Simulation summary

Formula; Space group; System; Functional; Calculated band gap [eV]; lab value
Ag2SrSnS4; C2/m; -; DFT-LDA; 0.00; -
ordered Mg0.25Zn0.75O; P3m1; uniaxial strain ε = +1% along [0001]; PBE+D4; 1.13; Mg0.25Zn0.75O (alloy, P63mc): band gap = 3.83 eV (film, optical absorption)
Al3InP4; P-43m; +1% biaxial strain in the (001) plane; B3LYP; 3.03; -
NaZn2Ge2; I4/mmm; uniaxial strain ε = -2% along [001]; DFT (PBEsol); 0.00; -